Q: What does r2SCAN give for Hf2ZrN4 [I-42d]?
A: The crystallographic density D<sub>x</sub> is 10.98 g cm⁻³, the formation energy with respect to competing phases is 83 meV per atom and the cohesive energy of the solid is 7.14 eV atom⁻¹.

Q: What does r²SCAN+U give for BiIn11W12O48 [Cmmm]?
A: The E<sub>form</sub> is -2.05 eV atom⁻¹.

Task: estimate the r2SCAN result for LaAu<sub>3</sub>Sn<sub>2</sub> [P6/mmm].
Answer: E<sub>form</sub> -0.35 eV atom⁻¹

Task: estimate the r2SCAN result for AgAuO<sub>2</sub> [P2<sub>1</sub>/c].
Answer: bulk modulus B<sub>0</sub> 79 GPa

Task: estimate the r2SCAN result for NdAg2Zn3 intermetallic [#191] (remark: 4f moments left out).
Answer: magnetization M 0.00 μB/atom

Task: estimate the r²SCAN+rVV10 result for Mg<sub>4</sub>CdSe<sub>5</sub> [I-4].
Answer: E<sub>form</sub> -1.30 eV atom⁻¹

Q: What does PBEsol give for CaScSb [I4/mmm]?
A: The modulus of rigidity (G) is 32 GPa and the Young's modulus (Y) is 80 GPa.

Q: What does a search for hops corrected in HSE06 (with a learned potential, which alone relaxed some or all structures) give for CoF<sub>2</sub> [P4<sub>2</sub>/mnm] (ion: F, by: vacancy, directions: 3)?
A: The HSE06 migration energy for three-dimensional vacancy-mediated F diffusion is 0.59 eV.

Task: estimate the r2SCAN result for interstitial B in Ti<sub>2</sub>V<sub>3</sub>C<sub>4</sub> [C2/m].
Answer: binding energy E<sub>b</sub> of one inserted B atom 0.01 eV, relaxation volume of one B interstitial 4.5 Å^3 and change in the cell's net magnetic moment due to a single boron interstitial 0.00 μB

Task: estimate the r2SCAN result for a neutral vacancy on the O sublattice in HfTi<sub>2</sub>O<sub>6</sub> [P4<sub>2</sub>/mnm] (remark: unsure).
Answer: vacancy-induced change in total magnetic moment 0.00 μB

Q: What does r²SCAN+rVV10 give for UIrSi [Pnma]?
A: The magnetization M is 0.00 μB/atom.

Task: estimate the r²SCAN+rVV10 result for ScZr<sub>7</sub>N<sub>8</sub> [C2/m].
Answer: calculated band gap 0.00 eV

Task: estimate the r²SCAN+U result for YVO<sub>4</sub> [I4<sub>1</sub>/amd].
Answer: E<sub>form</sub> -3.22 eV atom⁻¹

Task: estimate the r2SCAN result for Ti<sub>4</sub>CO<sub>5</sub> [C2/m].
Answer: E<sub>form</sub> -2.77 eV atom⁻¹

Task: estimate the DD-r²SCANH result for rhombohedral C60 polymer (C).
Answer: DD-r2SCANH minimum direct gap minus fundamental gap 0.13 eV

Task: estimate the r²SCAN+rVV10 result for Ba3P2 [I-42d].
Answer: crystallographic density D<sub>x</sub> 4.50 g cm⁻³, formation energy with respect to competing phases -26 meV per atom and cohesive energy of the solid 4.01 eV atom⁻¹

Q: What does r2SCAN give for a neutral vacancy on the Al sublattice in Al<sub>5</sub>As<sub>3</sub>Se<sub>3</sub> [Pmm2] (remark: unsure)?
A: The vacancy-induced change in total magnetic moment is 0.00 μB.

Q: What does RPBE give for La<sub>2</sub>Pd<sub>2</sub>In (201) [P4/mbm]?
A: The E<sub>ads</sub>(H) from RPBE is -0.26 eV.

Task: estimate the PBEsol result for RuPt<sub>8</sub>Ga<sub>7</sub>Sn<sub>8</sub> [F-43m].
Answer: crystallographic density D<sub>x</sub> 10.91 g cm⁻³, formation energy with respect to competing phases 83 meV per atom and D(E<sub>F</sub>) 0.41 per eV per atom

Task: estimate the r²SCAN+rVV10 result for La3Zn9Al2 [Immm].
Answer: E<sub>form</sub> -0.36 eV atom⁻¹

Task: estimate the r2SCAN result for the (01-12) surface of Hf3MnFe8 [P3m1].
Answer: surface formation energy 2.55 J m⁻²

Q: What does r2SCAN give for La2InN [Cmcm]?
A: The bulk modulus B<sub>0</sub> is 70 GPa.

Task: estimate the HSE06 result for HgSiN<sub>2</sub> [Pna2<sub>1</sub>].
Answer: calculated smallest valence-to-conduction band separation at the same k-point 2.17 eV, crystallographic density D<sub>x</sub> 8.79 g cm⁻³ and formation energy with respect to competing phases 449 meV per atom

Task: estimate the r²SCAN+rVV10 result for Zn<sub>2</sub>OS (102) [I-42d].
Answer: surface formation energy 0.85 J m⁻²

Q: What does r2SCAN give for Tl<sub>2</sub>F<sub>5</sub> [C2/c]?
A: The cell volume per atom is 13.9 Å³/atom.

Task: estimate the r2SCAN result for CaNi4Zn [Cmmm].
Answer: magnetization M 0.00 μB/atom

Q: What does r²SCAN+U give for La<sub>15</sub>Cu<sub>16</sub>ScO<sub>48</sub> [R3]?
A: The max. atomic moment is 0.80 μB and the net magnetization is 0.00 T.

Experimentally, CuScS2 (P3m1) has a smallest direct gap of 2.3 eV (optical absorption).
Task: estimate the HSE06 result for CuScS<sub>2</sub> [P3m1].
Answer: calculated smallest valence-to-conduction band separation at the same k-point 2.67 eV

Task: estimate the vdW-DF-cx result for ilmenite-type TlSbO3 [R-3].
Answer: crystallographic density D<sub>x</sub> 7.03 g cm⁻³ and formation energy with respect to competing phases -81 meV per atom

Q: What does HSE06 give for Sc4GeTe4 [R-3m]?
A: The calculated band gap is 0.00 eV.

Q: What does r2SCAN give for MnFe<sub>4</sub>Al<sub>3</sub> [P4/mmm]?
A: The crystallographic density D<sub>x</sub> is 5.82 g cm⁻³, the formation energy with respect to competing phases is 107 meV per atom, the cohesive energy of the solid is 4.23 eV atom⁻¹ and the D(E<sub>F</sub>) is 0.46 per eV per atom.

Q: What does r2SCAN give for TaFeB [P-62m]?
A: The crystallographic density D<sub>x</sub> is 12.49 g cm⁻³, the formation energy with respect to competing phases is 32 meV per atom, the cohesive energy of the solid is 6.84 eV atom⁻¹ and the D(E<sub>F</sub>) is 0.39 per eV per atom.